Calculated properties

Formula; Space group; Case; Functional; Remark; Result; observed
C5 Si2 Ti2 W1; #160; -; r2SCAN; -; formation energy per atom -0.08 eV atom⁻¹; -
ordered Sn0.5Ge0.5O2; #65; -; GW (G0W0@PBE); -; calculated smallest valence-to-conduction band gap at the same k-point 2.762 eV; -
zinc telluride; #62; at 2 GPa; PET-OMAD-S+D3(BJ) (machine-learned potential); -; average volume per atom 24.7 Å^3/atom; ZnTe (F-43m) at ambient pressure: volume = 28.22 Å³/atom (diffraction)
Cu5 Mg1 S5 Se1; #156; (0001)-plane biaxial strain: -1.5%; PBEsol; -; average volume per atom 17.9 Å^3/atom; -
F2 H2 Si1; #15; -; r2SCAN+D3(BJ); -; "b-axis lattice constant 4.102 angstrom; cell length c 7.798 angstrom; density ρ 1.858 g/cm^3; average nearest-neighbor distance 1.518 angstrom; interaxial angle β in the conventional cell 116.7 °"; -
ordered Hf2Te2.5S0.5; #12; -; PBEsol; -; DOS within ~0.2 eV of E_F 0.320 states/eV per atom; -
hexagonal yttrium sulfide fluoride; -; -; PBEsol; -; electron effective mass m* 0.66 m_e; -
Bi1 Lu5 Te4; #71; -; PET-OMAD-S (machine-learned potential); doubtful: it relaxed to a cell whose proportions differ from the given one's by over 8%; lowest q = 0 optical phonon frequency ν_opt (minus sign if imaginary) -60.40 cm⁻¹; -
FeCoPb; P63/mmc; -; TPSS; -; "DOS within ~0.2 eV of E_F 1.006 states/eV per atom; spin polarization P close to the Fermi level -63.01 %; maximum site-projected spin moment 2.799 μ_B"; -
Cd2Si2Sb3P; C2; -; PBEsol; -; "density ρ 5.159 g/cm^3; average nearest-neighbor distance 2.460 angstrom; a 12.95 angstrom; b-axis lattice constant 6.180 angstrom; cell length c 6.083 angstrom; interaxial angle β in the conventional cell 116.5 °"; -
As2 Bi3 La6 Sb1; #12; (010)-plane biaxial strain: -2%; r2SCAN; -; "DOS within ~0.4 eV of E_F 0.142 states/eV per atom; strain energy 9.854 meV/atom; direction-averaged in-plane stress σ_ip (positive for tension) -2.371 GPa"; -
Co1 Ga5 La1 Ni1; #15; -; HSE06; -; DOS within ~0.4 eV of E_F 0.298 states/eV per atom; -